crystal & space group & method & calculated bandgap energy [eV] & measured \\
\hline
orthorhombic YScIn$_{2}$N$_{4}$ & Pmm2, orthorhombic & rev-vdW-DF2 & 1.39 & - \\
monoclinic MgCd$_{4}$ZnO$_{6}$ & Pm, monoclinic & PBEsol0 & 2.62 & - \\
rock-salt thallous iodide & - & DD-r2SCANH & 3.33 & TlI (Cmcm): band gap = 2.87 eV (single crystal, 2 K, polarised reflectance) \\
orthorhombic MgCdZn$_{3}$Se$_{5}$ & Imm2, orthorhombic & HSE06 & 2.33 & - \\